Simulation summary

gupeiite (triiron silicide) was studied in MVS, where its net magnetization equals 1.79 Bohr magnetons per atom. When it is measured, the saturation moment per atom is 1.21 μB (D0_3 (AlFe3 type), 6.5 K).
Cd2HgMnS4 (space group R3m) was studied in BLYP (remark: not the ground state), where its net magnetization equals 0.62 Bohr magnetons per atom.
ThCr2Si2-type GdIr2Si2 (biaxially strained by +2% in the (001) plane) was studied in MGGAC, where its net magnetization equals 0.00 Bohr magnetons per atom.
Within MS-PBEl, MnSnS4 (space group P2/m) is found to have a net magnetization of 0.50 Bohr magnetons per atom.
AgFe2IO6 (space group R3) was studied in r2SCAN, where its net magnetization equals 0.00 Bohr magnetons per atom.
MnFeAl2 (space group P4/mmm) was studied in LDA, where its net magnetization equals 0.58 Bohr magnetons per atom. Measurements on MnFeAl2 (alloy, Pm-3m) find a saturation moment per atom of 0.4725 μB (5 K, vibrating sample magnetometry).
Within PBEsol, FeCoPt2 (space group P4/mmm) is found to have a net magnetization of 1.37 Bohr magnetons per atom.
FeCoNiPt (space group Pmmm) was studied in vdW-DF-cx, where its net magnetization equals 1.38 Bohr magnetons per atom. Experimentally, Fe0.25Co0.25Ni0.25Pt0.25 (alloy, Fm-3m) has a saturation moment per atom of 1.464 μB (magnetization isotherm at 50 K).
Within PBEsol, Hf2Mn3Ir (space group R-3m) (biaxially strained by -2% in the (11-20) plane) (remark: not the ground state; doubtful) is found to have a net magnetization of 0.24 Bohr magnetons per atom.
PbSc2RuO6 (space group R3) was studied in r2SCAN, where its net magnetization equals 0.20 Bohr magnetons per atom.
Ti2PbO2 (space group I4/mmm) was studied in r²SCAN+rVV10, where its net magnetization equals 0.28 Bohr magnetons per atom.
Mn2CoPt (space group P4/mmm) was studied in PBEsol, where its net magnetization equals 0.69 Bohr magnetons per atom.
Cu2CrInO4 (space group C2/m) was studied in PBEsol (remark: not the ground state), where its net magnetization equals 0.00 Bohr magnetons per atom.
Within SCAN+rVV10, CoZrF6 (space group R-3) (at 3 GPa) is found to have a net magnetization of 0.38 Bohr magnetons per atom.
In2CuO4 (space group P4/ncc) was studied in HSE06 (remark: not the ground state), where its net magnetization equals 0.14 Bohr magnetons per atom.
MgRuCoSi (space group F-43m) (same cell size and shape as MgRuRhSi) was studied in SCAN, where its net magnetization equals 0.02 Bohr magnetons per atom.
Within HSE06, Co2Pt (space group P-3m1) (remark: doubtful: the run may have ended in a false, metastable or unconverged electronic or spin state) is found to have a net magnetization of 1.42 Bohr magnetons per atom.
Within r2SCAN, Rb3Cr3Te5S (space group Cm) is found to have a net magnetization of 0.75 Bohr magnetons per atom.
Within r2SCAN, CsCl-type cobalt monosilicide (space group Pm-3m) (uniaxial [001] strain of +1%) is found to have a net magnetization of 0.47 Bohr magnetons per atom.
Fr2MnI2Cl4 (space group I4/mmm) (biaxially strained by -1% in the (001) plane) was studied in r2SCAN, where its net magnetization equals 0.33 Bohr magnetons per atom.
Within TASK, Ti2CuPd5 (space group I4/mmm) ((001) in-plane biaxial strain of -3.6%, no out-of-plane cell relaxation) is found to have a net magnetization of 0.15 Bohr magnetons per atom.
NaRuF6 (space group R-3) was studied in r²SCANh, where its net magnetization equals 0.38 Bohr magnetons per atom.
MnInAl2 (space group I4/mmm) was studied in PBEsol+SOC, where its net magnetization equals 0.48 Bohr magnetons per atom.
Heusler Co2FeSi ((001) in-plane biaxial strain of +2.25%, no out-of-plane cell relaxation) was studied in rSCAN, where its net magnetization equals 1.50 Bohr magnetons per atom. As measured, unstrained Co2FeSi (L2_1 Heusler, Fm-3m) has a saturation moment per atom of 1.5 μB.
Within SOGGA, TiCrSn2O8 (space group Immm) is found to have a net magnetization of 0.17 Bohr magnetons per atom.
ilmenite-type nickel titanium trioxide (+4.5% strain along [1-100], no Poisson relaxation) was studied in r²SCAN0 (remark: not the ground state), where its net magnetization equals 0.40 Bohr magnetons per atom. In experiments on unstrained NiTiO3 (R-3), the saturation moment per atom is 0.446 μB (in a saturating field, 1.5 K, pulsed-field magnetisation).
ZrPtCoZn (space group I-4m2) was studied in WC, where its net magnetization equals 0.25 Bohr magnetons per atom.
GdNbO4 (gadolinium orthoniobate) (space group P2/c) was studied in TASK, where its net magnetization equals 1.17 Bohr magnetons per atom.
Nb2Mn3Sn (space group R-3m) was studied in HISS, where its net magnetization equals 2.03 Bohr magnetons per atom.
MoVS2Se2 (space group P3m1) (at a pressure of 3 GPa) was studied in BEEF-vdW, where its net magnetization equals 0.15 Bohr magnetons per atom.
Within v2-sregTM, L10 MnPd (space group P4/mmm) (uniaxial [001] strain of +2%) is found to have a net magnetization of 0.00 Bohr magnetons per atom.
MoCo2 (space group Immm) (biaxially strained by +2% in the (001) plane) was studied in BLYP, where its net magnetization equals 0.41 Bohr magnetons per atom.